First-principles data

At the PBEsol level, MgTa2O6 (P42/mnm) (at 4 GPa) shows a volume of 11.2 Å³ per atom. In experiments on MgTa2O6 (P42/mnm) at ambient pressure, the volume is 11.38 Å³/atom (diffraction). According to PBEsol, orthorhombic NaLaZr2O6 (No. 38) has a volume of 13.9 Å³ per atom. According to PBEsol, BaSrZr2O6 (Pmm2) has a crystal density of 5.806 g/cm³, a nearest-neighbor distance averaged over all atoms of 2.212 Å, an a of 4.156 Å, a lattice constant b of 8.306 Å, a c of 4.171 Å and a minimum nearest-neighbour distance for Zr of 2.045 Å. According to PBEsol, rhombohedral Zr4WSi5 (No. 166) (under 4 GPa) has a volume of 17.7 Å³ per atom.